{"formula": "AgCu4Li5", "sg": "Cmmm", "case": "-2.25% uniaxial strain along [100]", "xc": "MACE-MPA-0 (machine-learned potential)", "remark": "without LO-TO splitting", "top zone-centre optical mode [cm⁻¹]": 412}
{"formula": "La4SnGe3", "sg": "Cm", "case": "-3% biaxial strain in the (010) plane", "xc": "DFT-PBEsol", "remark": "without LO-TO splitting", "top zone-centre optical mode [cm⁻¹]": 179}
{"formula": "CSc2Sn2Y2", "sg": "I4/mmm", "xc": "PET-OMAD-S (machine-learned potential)", "remark": "without LO-TO splitting", "top zone-centre optical mode [cm⁻¹]": 459}
{"formula": "Rh3Sb", "sg": "Pm-3m", "case": "-1.2% biaxial strain in the (001) plane", "xc": "PET-OMat-S (machine-learned potential)", "remark": "without LO-TO splitting", "top zone-centre optical mode [cm⁻¹]": 226}
{"formula": "CaClO", "sg": "C2/m", "xc": "r²SCAN+D3(BJ)", "remark": "without LO-TO splitting", "top zone-centre optical mode [cm⁻¹]": 893}
{"formula": "Al3SnSr2", "sg": "R-3m", "xc": "MACE-MPA-0 (machine-learned potential)", "remark": "without LO-TO splitting", "top zone-centre optical mode [cm⁻¹]": 203}
{"formula": "AuCCuSc2", "sg": "P4/mmm", "case": "at 4 GPa", "xc": "DFT-PBEsol", "remark": "without LO-TO splitting", "top zone-centre optical mode [cm⁻¹]": 758}
{"formula": "InIrRhTi", "sg": "F-43m", "xc": "DFT-PBEsol", "remark": "without LO-TO splitting", "top zone-centre optical mode [cm⁻¹]": 206}
{"formula": "Ir2Pb3Sn", "sg": "Pn-3m", "case": "+3% shear strain between [001] and [110]", "xc": "PET-OMAD-S+D3(BJ) (machine-learned potential)", "remark": "without LO-TO splitting", "top zone-centre optical mode [cm⁻¹]": 153}
{"formula": "RuRhPtAl3", "sg": "Amm2", "case": "+3% biaxial strain in the (001) plane, other dimensions held", "xc": "DFT-r2SCAN", "remark": "without LO-TO splitting", "top zone-centre optical mode [cm⁻¹]": 327}
{"formula": "InN", "sg": "F-43m", "case": "at 2.5 GPa", "xc": "DFT (LDA)", "remark": "without LO-TO splitting", "top zone-centre optical mode [cm⁻¹]": 481, "experimental value": "InN (F-43m): highest zone-centre phonon 457 cm⁻¹ (film, Raman scattering)"}
{"formula": "AuSn", "sg": "Pnma", "xc": "DFT-HSE06", "remark": "without LO-TO splitting", "top zone-centre optical mode [cm⁻¹]": 140}